| crystal | symmetry | system | functional | remark | result | observed |
|---|---|---|---|---|---|---|
| AgGaSTe | I212121 | - | rev-vdW-DF2 | - | average volume per atom 26.3 Å3/atom | - |
| Sn2TiS2Se4 | P-3m1 | +3% biaxial strain in the (0001) plane | rVV10 | doubtful: the gap is so narrow that the bands may be crossed or inverted | computed direct gap E_g,dir 0.074 eV | - |
| LuHf2Ir3Co3In3 | Imm2 | - | PBEsol | not the ground state | magnetic moment per atom 0.18 μB/atom | - |
| Ta2Ni4Al5Ge | I4/mmm | - | HSE06 | - | formation enthalpy -0.52 eV/atom | - |
| pseudobrookite Sc2TiO5 | - | - | rigid-ion Morse (force field) | - | average volume per atom 12.7 Å3/atom | - |
| NiCuP2 | P-3m1 | - | mBEEF | - | average volume per atom 13.1 Å3/atom | - |
| 1T-niobium diselenide | - | -0.75% uniaxial strain along [1-100] | rVV10 | - | mean transverse strain ε_trans 0.190 % | - |
| YGaO2Se | P4mm | - | HSE06 | - | computed E_gap 2.14 eV | - |
| Sr2F2ClBr | P4mm | - | r2SCAN | - | computed E_gap 6.15 eV | - |
| stannite-type copper zinc germanium sulfide | - | - | HSE03 | - | average volume per atom 18.9 Å3/atom | - |
| La-Y-Co compound LaYCo | Immm | +1.6% uniaxial strain along [100], other dimensions held | PET-OMat-S (machine-learned potential) | - | lowest zone-center optical phonon frequency (negative if imaginary) 39.00 1/cm | - |
| MgGa3 | P4/mmm | - | LDA | - | average DOS within approximately ±0.2 eV of the Fermi level 0.340 states/eV per atom; avg. Fermi velocity v_F 12.92 10⁵ m/s | - |
| Sc-Cd-Ga-Al compound ScCdGaAl | Pmmm | on the lattice of ScZnGaAl | PBEsol | without LO-TO splitting | highest optical phonon frequency at Γ 336 1/cm | - |
| Co-Mn compound CoMn | Pm-3m | - | vdW-DF | - | average DOS within approximately ±0.2 eV of the Fermi level 0.888 states/eV per atom; avg. Fermi velocity v_F 3.186 10⁵ m/s; near-E_F spin polarization 83.41 %; largest local magnetic moment (spin contribution) 2.961 Bohr magnetons | - |
| zincblende boron phosphide | F-43m | -0.8% uniaxial strain along [001] | r2SCAN | - | average volume per atom 11.6 Å3/atom | unstrained BP (F-43m): volume = 11.77 Å³/atom (diffraction) |
| Ti3Pt | Pm-3n | - | optB86b-vdW | - | formation enthalpy -0.67 eV/atom | - |
| CaOsRuO6 (calcium osmium ruthenium oxide) | P312 | on the lattice of SrOsRuO6 | HSE06 | doubtful | computed E_gap 1.46 eV | - |
| Zn-In compound Zn2In | Pmmn | - | LDA | - | average DOS within approximately ±0.2 eV of the Fermi level 0.342 states/eV per atom | - |
| BaCu3O4 (barium copper oxide) | Cmmm | - | BEEF-vdW | - | average volume per atom 15.8 Å3/atom | volume = 14.97 Å³/atom (diffraction) |
| YInSSe | R3m | - | r2SCAN | - | lowest zone-center optical phonon frequency (negative if imaginary) 45.82 1/cm | - |
| Sr-Zn compound Sr2Zn | I4/mmm | - | PBEsol | doubtful | average DOS within approximately ±0.2 eV of the Fermi level 0.818 states/eV per atom; avg. Fermi velocity v_F 4.171 10⁵ m/s | - |
| ordered Hf0.2Zr0.8 | Immm | - | r2SCAN | doubtful: the cells may differ in a second way, such as a distortion that only some of them made, so their differences needn't come from the stated change | average DOS within approximately ±0.2 eV of the Fermi level 0.821 states/eV per atom | - |
| PdPbS4 (palladium lead sulfide) | C2/m | - | LDA | - | lowest zone-center optical phonon frequency (negative if imaginary) 77.80 1/cm | - |
| HfZr4WN6 (hafnium zirconium tungsten nitride) | P3m1 | - | PBEsol | doubtful | resistivity ρ at 300 K 86.7 μΩ cm | - |